First-principles data

| Crystal | Space group | Case | Functional | Atomic volume [Å³/atom] | experimental value |
|---|---|---|---|---|---|
| In31WP32 | P-43m | - | r2SCAN+rVV10 | 25.3 | - |
| Hf3InN2 | P63/mmc | - | DFT (LDA) | 14.3 | - |
| calcium carbodiimide | R-3m | - | DFT (r2SCAN) | 14.5 | volume = 14.54 Å³/atom (diffraction) |
| α-aluminium trifluoride | - | spin polarization neglected | DFT (r2SCAN) | 10.7 | AlF3 (R-3c): volume = 10.90 Å³/atom (diffraction) |
| Zr27MnTe26 | P-6m2 | spin polarization neglected | DFT (r2SCAN) | 24.2 | - |
| Ta2N3 | P21/m | no spin | DFT (r2SCAN) | 10.0 | - |
| LiSb2P3O12 | P21/c | - | r2SCAN+rVV10 | 12.7 | - |
| CoZrPa | P4/mbm | - | DFT (r2SCAN) | 18.9 | - |
| Fe5Si | P-3m1 | - | r2SCAN+rVV10 | 11.4 | - |
| MgSc2Th | P4/mmm | - | DFT (r2SCAN) | 25.8 | - |
| C2S2F4 | Pbca | - | HSE06+D3 | 15.9 | - |
| Pt15VSe16 | Fmm2 | - | DFT (r2SCAN) | 21.7 | - |
| InHf4N2 | Cmcm | - | DFT (r2SCAN) | 15.8 | - |
| Ag6TlTe2 | P4/mmm | - | DFT (r2SCAN) | 23.9 | - |
| Pd8As2Te | C2/m | - | DFT (r2SCAN) | 16.1 | - |
| 2H-NbLiSe2 | - | - | DFT (r2SCAN) | 18.2 | - |